We ran r2SCAN+rVV10 on La3YBi4 (Cmmm) (remark: doubtful: it includes the strain energy of another functional's geometry) and found that its formation energy from the elements is -1.24 eV per atom. We ran DFT (r2SCAN) on Co2AuSn2 (P3m1) (at 3 GPa) and found that its lowest Γ-point phonon frequency excluding acoustic modes (imaginary reported as negative) is 50.62 cm^-1. When BP (boron monophosphide) (P4_2/mnm) is calculated with r2SCANh, the average volume per atom is 12.3 Å^3/atom. Measurements on BP (F-43m) find a volume of 11.77 Å³/atom (diffraction). We ran DFT-PBEsol on CaPtMnSi2 (I-4m2) and found that its lowest Γ-point phonon frequency excluding acoustic modes (imaginary reported as negative) is 156.6 cm^-1. We ran DFT-PBEsol on In4NP2As (Cm) and found that its average volume per atom is 23.2 Å^3/atom. We ran r2SCAN+SOC on ordered Cd0.4Zn0.6Te (I-4m2) (under +1.2% shear between [100] and [001]) and found that its E(ε) − E(0) is 0.360 meV per atom and its τ is 0.308 GPa. We ran HISS on Cu3Au-type Ni3In and found that its average volume per atom is 12.8 Å^3/atom. When Co4Ni5PtCu2 (I4/mmm) is calculated with EAM (force field), the VRH shear modulus G is 68.38 GPa, the E_VRH is 180.7 GPa, the maximum zone-centre vibrational frequency of the computational cell is 303.2 cm^-1, the energy of mixing ΔE_mix (reference states: Co2Pt3Cu and Co2Ni3Cu, both in space group P4/mmm) is -13.77 meV per atom, the Poisson's ratio (Hill) is 0.321 and the speed of sound (longitudinal, polycrystalline) is 5.002 km/s. When VPd2Pt (P4/mmm) (biaxial ε_∥ = -1.6%, (100) plane) is calculated with SevenNet-l3i5 (machine-learned potential) (remark: without LO-TO splitting), the highest optical phonon frequency at Γ is 231 cm^-1. We ran PET-OMat-S (machine-learned potential) on BaZn5 (P6/mmm) and found that its average volume per atom is 22.0 Å^3/atom. We ran LDA (VWN) on RuNiCu (I4mm) and found that its N(E) within ~0.2 eV of E_F is 1.236 states/eV per atom and its mean Fermi velocity ⟨v_F⟩ is 2.838 10⁵ m/s. When BaPdNiGa (R3m) is calculated with hybrid DFT (HSE06) (remark: without LO-TO splitting), the highest optical phonon frequency at Γ is 206 cm^-1. When Ag2AlBTe3Se (P1) is calculated with DFT (LDA), the directional harmonic mean hole mass ⟨1/m_h*⟩⁻¹ is 0.211 mₑ. When magnesium aluminium oxide spinel (biaxial ε_∥ = -1%, (110) plane) is calculated with PET-OMAD-S (machine-learned potential), the average volume per atom is 9.4 Å^3/atom. As measured, unstrained MgAl2O4 (Fd-3m) has a volume of 9.42 Å³/atom (diffraction). We ran DFT (r2SCAN) on Li2NaZnF6 (Fm-3m) and found that its average volume per atom is 12.9 Å^3/atom. We ran TM on trigonal silver dicyanamide (AgC2N3) (under +2.25% shear between [0001] and [11-20]) and found that its computed minimum direct band gap is 2.993 eV. We ran DFT-PBEsol on BaCaZnTe3 (Cmcm) (under +2.25% shear between [001] and [100]) (remark: without LO-TO splitting) and found that its highest optical phonon frequency at Γ is 207 cm^-1. We ran TASK on In4Al3N2Sb5 (R3m) and found that its N(E) within ~0.4 eV of E_F is 0.133 states/eV per atom. We ran DFT (r2SCAN) on Ba6ZrSe8 (Fm-3m) and found that its lowest Γ-point phonon frequency excluding acoustic modes (imaginary reported as negative) is 46.31 cm^-1, its Tr(κ_L)/3 at 300 K is 2.051 W/mK and its directionally averaged lattice thermal conductivity at 300 K without isotope scattering is 2.064 W/mK. When BaPbHf2O6 (Imm2) is calculated with DFT (r2SCAN) (remark: doubtful), the directional harmonic mean hole mass ⟨1/m_h*⟩⁻¹ is 1.143 mₑ. When B2 PdIn is calculated with SOGGA (remark: without LO-TO splitting), the highest optical phonon frequency at Γ is 152 cm^-1. We ran DFT (r2SCAN) on Sc2MnFeAu8 (I4/mmm) and found that its average volume per atom is 17.4 Å^3/atom. We ran DFT (r2SCAN) on BaLaPd2Ga2 (P-3m1) and found that its N(E) within ~0.2 eV of E_F is 0.765 states/eV per atom, its polarization-averaged intraband plasma energy is 4.184 eV, its unscreened plasma energy in the basal plane is 4.584 eV, its directionally averaged resistivity–mean free path product is 15.82 10⁻¹⁶ Ω m², its ρλ figure of merit for basal-plane transport is 14.17 10⁻¹⁶ Ω m² and its (ρλ)_c is 20.64 10⁻¹⁶ Ω m². When Pt2CuIn (Cmmm) is calculated with DFT-PBEsol (remark: without LO-TO splitting), the highest optical phonon frequency at Γ is 216 cm^-1.